First-principles data

r²SCAN run on Pt2CuAl6 (space group P-3m1), at 6 GPa finished: average volume per atom = 16 Å³/atom
PBEsol run on BaAl2B2O7 (space group R32), biaxial ε∥ = -1.5%, (0001) plane finished: lowest zone-center optical phonon frequency (negative if imaginary) = 18.17 1/cm, ε∞ (isotropic average) = 2.542, directionally averaged long-wavelength refractive index = 1.594, optical anisotropy Δn (ne − no) = -0.072 [experimental value: unstrained BaAl2B2O7 (R32): electronic permittivity 2.46 (in the basal plane, square of the refractive index at the longest measured wavelength)]